rock-salt InN (space group Fm-3m, No. 225) was studied in PBEsol, where its enthalpy of formation equals 0.17 eV per atom. In the lab, InN (P63mc) shows a formation enthalpy of -4.8 kcal/mol, or -0.104 eV/atom (298 K). Within PET-OMat-S (machine-learned potential), NbAlN2 (space group P3m1) is found to have an enthalpy of formation of -0.91 eV per atom. CsMgF$_{3}$ (space group Pm-3m, No. 221) was studied in WC, where its enthalpy of formation equals -3.20 eV per atom. Within PBEsol, TaAs2 (space group I4/mmm) is found to have an enthalpy of formation of -0.32 eV per atom. LaAl$_{2}$Ge$_{2}$ (space group P-3m1, No. 164) was studied in r2SCAN, where its enthalpy of formation equals -0.55 eV per atom. Within LDA, NbWMo2 (space group Fm-3m) is found to have an enthalpy of formation of -0.11 eV per atom. SrCu$_{2}$Se$_{2}$ (space group I4/mmm, No. 139) was studied in PBEsol, where its enthalpy of formation equals -0.84 eV per atom. Within revTPSS, GaAl$_{2}$BN$_{4}$ (space group I-42m, No. 121) is found to have an enthalpy of formation of -1.00 eV per atom. Ag2Au (space group R-3m) was studied in PBEsol, where its enthalpy of formation equals -0.03 eV per atom. fluorite-type PtIn$_{2}$ was studied in PET-OMat-S (machine-learned potential), where its enthalpy of formation equals -0.49 eV per atom. Within MACE-MPA-0 (machine-learned potential), TiS$_{2}$ (space group I4$_{1}$/amd, No. 141) is found to have an enthalpy of formation of -1.14 eV per atom. In the lab, TiS2 (hexagonal, P-3m1) shows a formation enthalpy of -407.1 kJ/mol (298 K). Nb2VCN2 (space group P-6m2) was studied in r2SCAN, where its enthalpy of formation equals -0.92 eV per atom. Within PBEsol, rock-salt YSe (space group Fm-3m) is found to have an enthalpy of formation of -1.85 eV per atom. Within PBEsol, CdSnS$_{2}$ (space group R3m, No. 160) is found to have an enthalpy of formation of -0.37 eV per atom. ordered Sc$_{0.5}$Al$_{0.5}$N (space group P4/nmm, No. 129) was studied in r2SCAN, where its enthalpy of formation equals -1.75 eV per atom. Within PBEsol, Ta2CuAl (space group P4/mmm) is found to have an enthalpy of formation of -0.06 eV per atom. Ru$_{5}$Rh (space group R32, No. 155) was studied in SevenNet-l3i5 (machine-learned potential), where its enthalpy of formation equals 0.00 eV per atom. ZrMoGe2 (space group R-3m) was studied in r2SCAN, where its enthalpy of formation equals -0.20 eV per atom. Within r2SCAN+SOC, TaVC$_{2}$ (space group P-6m2, No. 187) is found to have an enthalpy of formation of -0.51 eV per atom. VAlNAs (space group P3m1, No. 156) was studied in PBEsol, where its enthalpy of formation equals -0.30 eV per atom. SnO2 (space group I-42d) was studied in RPBE, where its enthalpy of formation equals -1.11 eV per atom. Experiment gives SnO2 (P42/mnm) a formation enthalpy of -580.9 kJ/mol, or -2.007 eV/atom (298 K, Barin thermochemical tables). AlB2-type ScB$_{2}$ (space group P6/mmm, No. 191) was studied in PBEsol, where its enthalpy of formation equals -0.89 eV per atom. When it is measured, the formation enthalpy is -307 kJ/mol (AlB2 type, solution calorimetry). InB$_{2}$N$_{3}$ (space group P3m1, No. 156) was studied in PET-OMAD-S (machine-learned potential), where its enthalpy of formation equals -0.23 eV per atom. Li$_{3}$In$_{2}$ (space group R-3m, No. 166) was studied in PBE (remark: doubtful: it includes the strain energy of another functional's geometry), where its enthalpy of formation equals -0.31 eV per atom. When it is measured, the formation enthalpy is -130.5 kJ/mol, or -0.2705 eV/atom (298 K, solution calorimetry in liquid tin). Within PW91, TiMoN (space group I41md) (remark: doubtful: it includes the strain energy of another functional's geometry) is found to have an enthalpy of formation of -0.85 eV per atom. Within PBEsol, HfNb$_{2}$CN$_{2}$ (space group P-3m1, No. 164) is found to have an enthalpy of formation of -1.25 eV per atom. Within PBEsol, AlGa2N2P (space group I-4m2) is found to have an enthalpy of formation of -0.64 eV per atom. Within rev-vdW-DF2, ordered Sc$_{0.5}$Ga$_{0.5}$N (space group P3m1, No. 156) is found to have an enthalpy of formation of -1.13 eV per atom. thortveitite (Sc$_{2}$Si$_{2}$O$_{7}$) was studied in r2SCAN (remark: doubtful: it includes the strain energy of another functional's geometry), where its enthalpy of formation equals -3.47 eV per atom. rock-salt ZnTe was studied in PET-OMat-S (machine-learned potential), where its enthalpy of formation equals -0.18 eV per atom. Experiment gives ZnTe (zincblende, F-43m) a formation enthalpy of -120.5 kJ/mol (298 K). HfTaNb$_{2}$C$_{4}$ (space group P4/mmm, No. 123) was studied in MACE-MPA-0 (machine-learned potential), where its enthalpy of formation equals -0.71 eV per atom. Within PET-MAD-S 1.6 (machine-learned potential), LaRuSi (space group P4/nmm, No. 129) is found to have an enthalpy of formation of -0.83 eV per atom.